Computed values

crystal & symmetry & case & theory & remark & result & measured \\
\hline
CdGaInO$_{4}$ & R3m & in the InGaZnO$_{4}$ lattice & HSE06 hybrid DFT & - & computed smallest direct gap 2.694 eV & - \\
kesterite-type SnZnCu$_{2}$Se$_{4}$ & - & (001) biaxial strain, ε$_{∥}$ = +2%, ε$_{⊥}$ = 0 & HSE06 hybrid DFT & - & computed smallest direct gap 0.662 eV & unstrained SnZnCu2Se4 (I-4): band gap 1.04 eV \\
InAgI$_{4}$ & I$\bar{4}$ & - & PBE0 & - & computed smallest direct gap 3.860 eV & - \\
B3 AlP & - & under biaxial strain of -3% in the (111) plane & HSE06 hybrid DFT & - & computed smallest direct gap 4.097 eV & unstrained AlP (zincblende, F-43m): smallest direct gap 3.62 eV (300 K, excitonic gap, photoluminescence) \\
Sn$_{2}$BaTe$_{3}$ & P$\bar{3}$m1 & in the SrSn$_{2}$Te$_{3}$ lattice & r2SCAN meta-GGA & - & computed smallest direct gap 0.877 eV & - \\
Zn$_{2}$NaRbP$_{2}$ & P$\bar{3}$m1 & - & r²SCANh & - & computed smallest direct gap 1.834 eV & - \\
TaLaCa$_{2}$O$_{6}$ & R$\bar{3}$ & - & AM05 & - & computed smallest direct gap 4.108 eV & - \\
Al2Se2Te & I41md & - & GGA-PBEsol & - & computed smallest direct gap 2.406 eV & - \\
NbAlO$_{4}$ & I4$_{1}$md & +0.75% shear, axes [001] and [100] & HSE12s & - & computed smallest direct gap 4.057 eV; energy relative to the unstrained cell 0.238 meV/atom; shear stress 1.002 GPa & - \\
half-Heusler RhHfAs & F$\bar{4}$3m & - & DD-r²SCANH & - & computed smallest direct gap 0.983 eV & - \\
Cd$_{4}$MgS$_{2}$Se$_{3}$ & R3m & -4.5% strain along the [0001] axis, no transverse cell relaxation & r²SCAN+rVV10 & - & computed smallest direct gap 1.482 eV & - \\
Pb3SnS4 & R-3m & +1.2% biaxial strain in the (0001) plane & HISS & - & computed smallest direct gap 0.704 eV; energy relative to the unstrained cell 2.132 meV/atom; mean in-plane stress, positive in tension 1.087 GPa & - \\
CaLa2HfO6 & R3 & - & r2SCAN meta-GGA & - & computed smallest direct gap 5.169 eV & - \\
AgInSTe & I212121 & - & GW (G0W0 from HSE06) & - & computed smallest direct gap 1.330 eV & - \\
BeInAlSe4 & I-4 & - & HSE06 hybrid DFT & - & computed smallest direct gap 2.631 eV & - \\
GeSi$_{3}$O$_{8}$ & P$\bar{4}$ & - & HSE06 hybrid DFT & - & computed smallest direct gap 7.132 eV & - \\
OsSi$_{4}$P$_{4}$ & P1 & uniaxially strained by +3% along [010] & HSE06 hybrid DFT & - & computed smallest direct gap 2.590 eV & - \\
Sn2SiGe5 & Cm & - & r2SCAN meta-GGA & doubtful: the gap is so narrow that the bands may be crossed or inverted & computed smallest direct gap 0.070 eV & - \\
LaKSe$_{2}$ & R$\bar{3}$m & - & HISS & - & computed smallest direct gap 3.786 eV & - \\
Cd$_{5}$MgTe$_{6}$ & C222 & +3% shear, axes [010] and [001] & DFT-LDA & - & computed smallest direct gap 0.617 eV & - \\
Ag2ScInS4 & I-4 & +3.6% shear strain between [001] and [100] & r2SCAN meta-GGA & - & computed smallest direct gap 2.000 eV & - \\
ZnSrO$_{2}$ & Cmcm & - & vdW-DF3-opt1 & - & computed smallest direct gap 2.115 eV & ZnSrO2 (Pnma): band gap 3.95 eV (nanostructure, optical absorption edge) \\
GeSi$_{3}$ & P$\bar{4}$m2 & - & SCAN & - & computed smallest direct gap 0.875 eV & - \\
AlGa$_{4}$ScN$_{6}$ & P3m1 & - & HSE06 hybrid DFT & - & computed smallest direct gap 3.270 eV & - \\